Calculated properties

In2AlGaSe6 (space group R3) by DFT (r2SCAN) (remark: doubtful: it includes the strain energy of another functional's geometry) -> ΔE_f -0.65 eV per atom
Li2GeMoO6 (space group R-3) by DFT (PBEsol) -> lattice constant a 5.013 Å, length of lattice vector c 13.09 Å, density 4.870 g/cm^3, nearest-neighbor distance averaged over all atoms 1.907 Å, shortest O–X distance (X in the first shell) 1.889 Å, largest O–ligand distance in the first coordination shell 1.969 Å
rhombohedral K4PbCSe (space group R3m, rhombohedral) by DFT (r2SCAN) (remark: doubtful: it includes the strain energy of another functional's geometry) -> ΔE_f -0.09 eV per atom
Al2B2N3P (space group Amm2) by PET-OMAD-S (machine-learned potential) (remark: without LO-TO splitting) -> highest Γ-point phonon frequency 935 cm^-1
wurtzite AlSb (space group P63mc) by DFT (LDA) (remark: without LO-TO splitting) -> highest Γ-point phonon frequency 324 cm^-1; vs expt.: AlSb (F-43m): highest zone-centre phonon = 319 cm⁻¹ (infrared reststrahlen reflectivity)
tetragonal AgCuMg2 intermetallic (space group P4/mmm, tetragonal) by DFT (PBE) -> wavenumber of the lowest-lying optical phonon at the Brillouin zone centre (negative if imaginary) 100.6 cm^-1
Ni3Sb (space group P63/mmc) by DFT (PBE) -> volume 13.0 Å³ per atom; vs expt.: Ni3Sb (Pmmn): volume = 13.02 Å³/atom (diffraction)
2H-ScCuO2 by DFT (PBEsol) -> calculated smallest direct gap 2.328 eV; vs expt.: ScCuO2 (3-layer polytype, R-3m): optical gap = 3.88 eV (powder, UV-vis absorption spectra)
rhombohedral ScGaAl2O6 (scandium gallium aluminum oxide) (space group R3, rhombohedral) by MACE-MPA-0+D3(BJ) (machine-learned potential) -> second-order elastic constant C44 97.45 GPa, Hill-averaged Poisson ratio 0.289, polycrystalline longitudinal elastic wave velocity v_l 8.733 km/s, v_t (polycrystal) 4.758 km/s, elastic Debye temperature θ_D 743.2 K
monoclinic TiTaSi4 (titanium tantalum silicide) (space group P21/m, monoclinic) by DFT (LDA) -> shortest Ta–X distance (X in the first shell) 2.600 Å, largest Ta–ligand distance in the first coordination shell 2.810 Å
monoclinic hafnium trisulfide (space group P21/m, monoclinic), -3% uniaxial strain along [001] by CHGNet 0.3.0+D3(BJ) (machine-learned potential) -> volume 19.3 Å³ per atom
tetragonal Zn4GeSiO8 (space group I-4, tetragonal), +1% uniaxial strain along [110] by MACE-MPA-0+D3(BJ) (machine-learned potential) -> volume 12.0 Å³ per atom